When Sc3Ga in P63/mmc is calculated with DFT (PBEsol), the shear modulus is 38 GPa and the Young's modulus is 96 GPa. We ran hybrid DFT (HSE06) on PtGeS in Pca21 and found that its theoretical least direct gap is 1.96 eV. We ran hybrid DFT (HSE06) on LiNb3O8 in P21/c and found that its net magnetic moment is 0.00 μB per atom. We ran DFT (r2SCAN) on the (112) surface of PdInSb in P42/mmc and found that its surface energy is 0.64 J/m². We ran r2SCAN+rVV10 on Ta2Se in P4/nmm and found that its density is 12.92 g/cm³, its energy above competing phases is -6 meV/atom, its cohesive energy is 6.93 eV/atom and its states at Fermi level is 0.63 per eV per atom. When α-BaAlF5 is calculated with DFT (r2SCAN), the electronic permittivity by r2SCAN is 2.21. We ran DFT (r2SCAN) on the (10-10) surface of Sc2Pd3Ag3 in P63/mmc and found that its surface energy is 1.23 J/m². We ran r2SCAN+rVV10 on Sc8TiN6 in R-3 and found that its density is 3.97 g/cm³, its energy above competing phases is 51 meV/atom, its cohesive energy is 6.26 eV/atom and its states at Fermi level is 0.35 per eV per atom. When the (0 1 0) surface of La2IrO6 in P212121 is calculated with DFT (r2SCAN), the ionization potential is 4.49 eV. When Mg(BF4)F in C2/c is calculated with a hybrid's calculation of manganese's light (HSE06 ΔSCF on r2SCAN+U's structure, scaled to measurement), the energy of Mn²⁺'s emission is 2.073 eV. When Al4SbP3 in Amm2 is calculated with r2SCAN+rVV10, the bulk modulus is 80 GPa. When YHfN2 in R-3m is calculated with r2SCAN+rVV10, for its lowest face, the surface energy is 1.68 J/m² and the work function is 1.69 eV.